MS2 gives antiferroelectric potassium cyanide a shear modulus of a randomly oriented polycrystal of 5.95 GPa, an aggregate Young's modulus of 15.9 GPa and an aggregate Poisson's ratio of 0.339. HSE06+D3 gives sillenite-type bismuth silicon oxide a shear modulus of a randomly oriented polycrystal of 38.3 GPa, an aggregate Young's modulus of 97.3 GPa, an aggregate Poisson's ratio of 0.271, an elastic tensor component C11 of 148 GPa, an elastic tensor component C12 of 32.3 GPa and an elastic tensor component C13 of 32.3 GPa. Experiment gives it a shear modulus of 33 GPa, a Young's modulus of 84 GPa, a Poisson's ratio of 0.28, a C11 of 129.8 GPa (cubic, single crystal, 298 K) and a C12 of 30.2 GPa. DFT-LDA gives Ni₃₁Si₁₂ (P321, #150) a shear modulus of a randomly oriented polycrystal of 77.9 GPa, an aggregate Young's modulus of 211 GPa, an aggregate Poisson's ratio of 0.356, an elastic tensor component C11 of 364 GPa, an elastic tensor component C12 of 200 GPa and an elastic tensor component C13 of 177 GPa. Experiment gives Ni31Si12 (P321) a Young's modulus of 177 GPa (average in polycrystalline thin film). revPBE+D3 gives CaO (calcium oxide) a shear modulus of a randomly oriented polycrystal of 79.2 GPa, an aggregate Young's modulus of 192 GPa, an aggregate Poisson's ratio of 0.210, an elastic tensor component C11 of 227 GPa, an elastic tensor component C12 of 51.6 GPa and an elastic tensor component C13 of 51.6 GPa. Experimentally, it has a shear modulus of 80.59 GPa (lime, 298 K), a Young's modulus of 200 GPa (ceramic), a Poisson's ratio of 0.223 (rock salt, 273 K, Hill average of single-crystal constants, ultrasonic pulse), a C11 of 221.89 GPa (rock salt, 298 K, sound velocities) and a C12 of 57.81 GPa (rock salt, 298 K, sound velocities). rVV10 gives Mo2N (I41/amd) a shear modulus of a randomly oriented polycrystal of 82.4 GPa, an aggregate Young's modulus of 225 GPa, an aggregate Poisson's ratio of 0.369, an elastic tensor component C11 of 510 GPa, an elastic tensor component C12 of 138 GPa and an elastic tensor component C13 of 230 GPa. Measurements on Mo2N (fcc, Fm-3m) find a Young's modulus of 401 GPa (film, nanoindentation). MS2 gives rock-salt lithium iodide a shear modulus of a randomly oriented polycrystal of 14.7 GPa, an aggregate Young's modulus of 36.1 GPa, an aggregate Poisson's ratio of 0.224, an elastic tensor component C11 of 37.8 GPa, an elastic tensor component C12 of 13.7 GPa and an elastic tensor component C13 of 13.7 GPa. Measurements on LiI (Fm-3m) find a shear modulus of 10.89 GPa (NaCl structure, polycrystal, 298 K, Voigt-Reuss-Hill average of single-crystal constants, from single-crystal elastic constants), a Young's modulus of 27.45 GPa (NaCl structure, polycrystal, 298 K, Voigt-Reuss-Hill average of single-crystal constants, from single-crystal elastic constants), a Poisson's ratio of 0.261 (rock salt, single crystal, 295 K, Hill average of single-crystal constants, ultrasonic pulse), a C11 of 28.5 GPa (NaCl type, 298 K, adiabatic) and a C12 of 14 GPa (NaCl type, 298 K, adiabatic). OFR2 gives monoclinic copper germanium sulfide a shear modulus of a randomly oriented polycrystal of 34.8 GPa, an aggregate Young's modulus of 91.4 GPa, an aggregate Poisson's ratio of 0.313, an elastic tensor component C11 of 141 GPa, an elastic tensor component C12 of 57.4 GPa and an elastic tensor component C13 of 49.3 GPa. vdW-DF2 predicts that gray arsenic (remark: it relaxed far from the starting structure) has a shear modulus of a randomly oriented polycrystal of 11.3 GPa, an aggregate Young's modulus of 28.8 GPa, an aggregate Poisson's ratio of 0.276, an elastic tensor component C11 of 83.4 GPa, an elastic tensor component C12 of 23.7 GPa and an elastic tensor component C13 of 17.3 GPa. Experimentally, it has a Young's modulus of 75.8 GPa, a C11 of 123.6 GPa (α-As), a C12 of 30.3 GPa (trigonal, single crystal, 298 K) and a C13 of 62.3 GPa (α-As). vdW-DF3-opt2 gives A15 V₃Ge (Pm3̄n, #223) a shear modulus of a randomly oriented polycrystal of 45.1 GPa, an aggregate Young's modulus of 126 GPa, an aggregate Poisson's ratio of 0.392, an elastic tensor component C11 of 247 GPa, an elastic tensor component C12 of 168 GPa and an elastic tensor component C13 of 168 GPa. Experimentally, it has a C11 of 296.6 GPa (single crystal, 300 K, ultrasonic pulse technique) and a C12 of 108.2 GPa (A15, single crystal, 298 K). r2SCANh gives baddeleyite (zirconia) a shear modulus of a randomly oriented polycrystal of 94.4 GPa, an aggregate Young's modulus of 244 GPa, an aggregate Poisson's ratio of 0.291, an elastic tensor component C11 of 329 GPa, an elastic tensor component C12 of 181 GPa and an elastic tensor component C13 of 88.9 GPa. When it is measured, the shear modulus is 96.3 GPa (monoclinic, polycrystal, 298 K), the Young's modulus is 240 GPa (monoclinic, ceramic) and the Poisson's ratio is 0.3 (monoclinic, ceramic). MS2 gives B2 TmZn a shear modulus of a randomly oriented polycrystal of 36.7 GPa, an aggregate Young's modulus of 94.2 GPa, an aggregate Poisson's ratio of 0.282, an elastic tensor component C11 of 102 GPa, an elastic tensor component C12 of 57.1 GPa and an elastic tensor component C13 of 57.1 GPa. Experimentally, it has a shear modulus of 38.1 GPa (single crystal, 300 K, Hill average of measured single-crystal elastic constants), a Young's modulus of 97 GPa (single crystal, 300 K, Hill average of measured single-crystal elastic constants), a Poisson's ratio of 0.27 (single crystal, 300 K, Hill average of measured single-crystal elastic constants), a C11 of 103.03 GPa (300 K) and a C12 of 55.23 GPa (300 K). vdW-DF-cx gives rock-salt europium sulfide a shear modulus of a randomly oriented polycrystal of 43.5 GPa, an aggregate Young's modulus of 105 GPa, an aggregate Poisson's ratio of 0.209, an elastic tensor component C11 of 165 GPa, an elastic tensor component C12 of 8.0 GPa and an elastic tensor component C13 of 8.0 GPa. Measurements on EuS (Fm-3m) find a C11 of 130 GPa (ultrasonic velocity) and a C12 of 11 GPa (cubic, 77 K).